Compound; Symmetry; Case; Functional; Result; observed
ordered Ta0.5Nb0.5C; #8; +1% uniaxial strain along [001]; PET-OMat-S (machine-learned potential); "E_strain 1.398 meV/atom; uniaxial stress (+ tensile, − compressive) 3.882 GPa"; -
Re3S4Cl; #2; -3% biaxial strain in the (001) plane; PBE+D3(BJ); "lattice parameter a 6.154 Å; unit cell dimension b 6.204 Å; lattice parameter c 8.723 Å; mass density 7.713 g/cm3; average distance from each atom to its closest neighbor 2.369 Å; shortest center-to-vertex distance in the Re coordination polyhedron 2.336 Å"; -
cubic SrTiO3; Pm-3m; +0.8% biaxial strain in the (001) plane; r2SCAN meta-GGA; theoretical band gap Eg 2.28 eV; unstrained SrTiO3 (Pm-3m): band gap = 3.2 eV (298 K)
wurtzite ZnTe; -; -; HSE06@PBE; theoretical band gap Eg 1.94 eV; ZnTe (P63mc): band gap = 2.3 eV (nanostructure, micro-photoluminescence of single nanowires at room temperature)
TiS2; -; two-dimensional structure; HSEsol; theoretical band gap Eg 0.67 eV; -
ScIn3O6; P-3m1; -0.8% uniaxial strain along [11-20]; SevenNet-0+D3(BJ) (machine-learned potential); V/N 13.4 Å³ per atom; -
Mo3Si5C8; P3m1; +1.5% biaxial strain in the (0001) plane, other dimensions held; DFT (PBEsol); density of states within about 0.4 eV of the Fermi energy 0.423 states/eV per atom; -
LiAg7O4; #12; -1.5% biaxial strain in the (100) plane; PBE0@PBE; theoretical band gap Eg 2.18 eV; -